compound, symmetry, case, experiment, functional, remark, result
BaMo2As2, "I4/mmm, tetragonal", -, -, DFT-r2SCAN, -, density of states within about 0.2 eV of the Fermi level 0.534 states/eV per atom
HfV2H4, "I4_1/a, tetragonal", -1% equibiaxial strain in (100), -, DFT-PBE, -, "density of states within about 0.4 eV of the Fermi level 0.481 states/eV per atom; energy relative to the unstrained cell 1.370 meV/atom; mean in-plane stress, positive in tension -2.497 GPa"
rhombohedral BiFeO3, R3c, -1% uniaxial strain along [0001], "BiFeO3 (perovskite): saturation moment per atom = 0.01 μB (in a saturating field, 5 K, weak ferromagnetism of canted antiferromagnet, epitaxial film, SQUID magnetometry)", DFT-PBEsol, -, net moment 0.00 μB/atom
Co2AgCu, "P2/m, monoclinic", -, -, EAM (force field), -, volume 13.1 Å³/atom
Be12Ta, "I4/mmm, tetragonal", +1.5% equibiaxial strain in (100), -, DFT-PBEsol, doubtful, energy relative to the unstrained cell 4.279 meV/atom
ordered Sn0.5Si0.5O2, "P321, trigonal", at the lattice parameters of GeSiO4, -, PBE0, -, calculated smallest direct gap 4.781 eV
Ni4N, Pm-3m, +1% biaxial strain in the (110) plane, -, LDA (VWN), -, net moment 0.24 μB/atom
Mg2CdZnO4, P4mm, -, -, DFT-r2SCAN, -, volume 10.6 Å³/atom
FeCl2, P42/mnm, -, -, DFT-PBE, not the ground state; doubtful, density of states within about 0.2 eV of the Fermi level 1.297 states/eV per atom
Ba2BiTaS6, Fm-3m, -, -, DFT-r2SCAN, -, mean electron mass 0.65 m_e
B3NPAs, "Cm, monoclinic", at a pressure of 10 GPa, -, GFN1-xTB (tight binding), -, volume 9.9 Å³/atom
Ca2TiSnO6, "Fm-3m, cubic", -, -, vdW-DF-C09, -, energy of formation -2.85 eV/atom
ordered Hf0.25Zr0.75O2, "P1, triclinic", -, -, DFT-r2SCAN, -, mean electron mass 1.53 m_e
LaLuF6, "P2/m, monoclinic", -, -, DFT-PBEsol, -, energy of formation -4.01 eV/atom
FeSi-type CoSi, -, +3% equibiaxial strain in (001), -, DFT-PBE, -, calculated band gap 0.00 eV
Ti2PtPdSi4, "Pm, monoclinic", at a pressure of 10 GPa, -, revTPSS, -, density of states within about 0.2 eV of the Fermi level 0.387 states/eV per atom
Au, "Fm-3m, cubic", -, "bulk modulus = 167 GPa (fcc, ultrasonic)", r2SCAN+rVV10, -, bulk modulus 165 GPa
Mn6Co7Al16, "Fm-3m, cubic", -, -, DFT-PBE, -, net moment 0.47 μB/atom
SnZnSe2, "P-6m2, hexagonal", -, -, rev-vdW-DF2, doubtful, hole mass (harmonic mean over directions) 0.394 m_e
ordered MoS1.5Se0.5, "P3m1, trigonal", -, -, optB88-vdW, -, shear modulus (Hill average) 35.98 GPa; Young's modulus (Hill average) 89.29 GPa; elastic constant C11 206.8 GPa; elastic constant C12 55.07 GPa; elastic constant C13 12.88 GPa
SiCO4, "Cmmm, orthorhombic", at a pressure of 10 GPa, -, r2SCAN+rVV10, -, calculated smallest direct gap 2.353 eV
Sr2NbTiO6, "I4/m, tetragonal", -, -, DFT-PBE, -, volume 12.9 Å³/atom
Zr2HfTiO8, "Immm, orthorhombic", -1.6% equibiaxial strain in (001), -, PET-MAD-S 1.6+D3(BJ) (machine-learned potential), -, volume 11.8 Å³/atom
W2MoS6, -, "sheet, +1.2% uniaxial strain along a shortest lattice vector", -, DFT-PBE, -, electron affinity 3.98 eV
Pb3ZrTi2O9, "Pm, monoclinic", +2.4% equibiaxial strain in (001), -, DFT-PBEsol, -, calculated band gap 2.07 eV
Mg4SnSiO8, "P2/m, monoclinic", at a pressure of 12 GPa, -, mBJ+SOC, -, calculated band gap 5.72 eV
CoAg, "P-6m2, hexagonal", -, -, DFT-PBEsol, -, net moment 0.86 μB/atom
ZrTaTe4, "P-3m1, trigonal", uniaxial strain ∥ [11-20]: +1.5%, -, DFT-PBE, -, density of states within about 0.2 eV of the Fermi level 0.558 states/eV per atom
CaZrAg2Pb2, P-62m, -, -, PET-MAD-S 1.6 (machine-learned potential), -, lowest optical phonon at the zone centre (negative if imaginary) 27.08 cm⁻¹
NaSi5, "P-42_1m, tetragonal", -, -, PBEsol+D3(BJ), "doubtful: the k-mesh, or the interpolation on it, may be too coarse", density of states within about 0.4 eV of the Fermi level 0.235 states/eV per atom
MnSe, "R-3m, rhombohedral", at a pressure of 4 GPa, -, DFT-PBE, -, highest zone-centre vibration of the computed cell 179.9 cm⁻¹; largest spin moment on one atom 4.079 μB
WMoSe4, -, sheet, -, DFT-PBEsol, -, hole mass (harmonic mean over directions) 0.533 m_e